DFT results

1. Sc3RhAl3Si2 (P-62m), (10-10) surface, 17.1 Å film: r2SCAN+rVV10 surface energy per unit area 1.73 J/m2
2. Li2H4O2BrI (Pmm2), neutral H vacancy (site 1 of 2), 40-atom cell, from the pure elements: LAK (remark: doubtful: it includes the strain energy of another functional's geometry) defect formation energy 2.18 eV
3. tungsten mononitride (I41md): r2SCAN+SOC calculated band-gap energy 0.00 eV
4. MoCr (Pm-3m), (110) surface, 8.4 Å film: PBEsol calculated band-gap energy 0.00 eV
5. PNO (Cc), substitutional As on the N site, 25% As: rVV10 calculated max. energy gap near EF 2.814 eV, calculated electronic gap between occupied and empty levels 2.814 eV
6. rutile-type silicon(IV) oxide, substitutional Re on the Si site, 1 in 16: LDA calculated max. energy gap near EF 2.457 eV, calculated electronic gap between occupied and empty levels 0.104 eV [experimental value: undoped SiO2 (P42/mnm): optical gap = 8.75 eV (single crystal, 290 K, optical absorption threshold)]
7. In3S4 (I41/amd), substitutional Cd on the In site (6-fold site), 1 in 12: PBEsol a-axis lattice constant 7.767 Å, unit-cell parameter c 10.92 Å, avg. dopant–NN distance (6 neighbors) 2.677 Å, relative variation of the volume per atom -0.656 %
8. Sc6PAs5 (C2/m): PBEsol elastic Debye temperature θD 427.8 K
9. Ca2Ga2O5 (Ima2), substitutional Zr on the Ga site (4-fold site), 1 in 8: r2SCAN a-axis lattice constant 14.95 Å, length of lattice vector b 5.569 Å, unit-cell parameter c 5.393 Å, avg. dopant–NN distance (4 neighbors) 1.973 Å, relative variation of the volume per atom 3.284 %
10. Ti2Sn (Pnma), (001) surface, 12.8 Å film: PBEsol surface energy per unit area 1.93 J/m2
11. FePt9Ga2 (P4/mmm): r2SCAN (remark: not the ground state) a-axis lattice constant 3.903 Å, unit-cell parameter c 11.71 Å
12. Nb7Mo (P4/mmm), neutral Nb vacancy (site 4 of 4), 32-atom cell: r2SCAN electronic DOS in a window of about ±0.4 eV centered on the Fermi energy 1.237 states/eV per atom
13. Al2WO6 (P42/mnm): BEEF-vdW calculated max. energy gap near EF 1.687 eV, calculated electronic gap between occupied and empty levels 1.687 eV
14. GaAl2PAs2 (Immm), (100) surface, 7.2 Å film: vdW-DF3-opt2 (remark: doubtful: it includes the strain energy of another functional's geometry) surface energy per unit area 0.79 J/m2
15. InCu3Ga4O8 (Pmm2), substitutional Si on the Ga site (site 1 of 2), 1 in 8: LDA (remark: doubtful: it includes the strain energy of another functional's geometry) energy of substitution -1.55 eV
16. Ag2SnSe3 (Cmc21), (010) surface, 3.7 Å film: PET-OMat-S (machine-learned potential) surface energy per unit area 0.19 J/m2